Computed values

Ta2O5 (space group Cmmm), started as Cmmm by DFT-LDA => volume 13.6 Å³ per atom [lab value: Ta2O5 (Pmmm): volume 12.73 Å³/atom (diffraction)]
MgLaAgSi2 (space group F222) by SevenNet-0 (machine-learned potential) => volume 20.4 Å³ per atom
rhombohedral Mg4SnSe2Te3 (space group R3m), (0001)-plane biaxial strain: -2% by PET-OMat-S (machine-learned potential) => energy relative to the unstrained cell 6.050 meV/atom, mean in-plane stress, positive in tension -1.948 GPa
tetragonal B3N2P (space group I-4m2) by PET-MAD-S 1.6 (machine-learned potential) => bulk modulus 251 GPa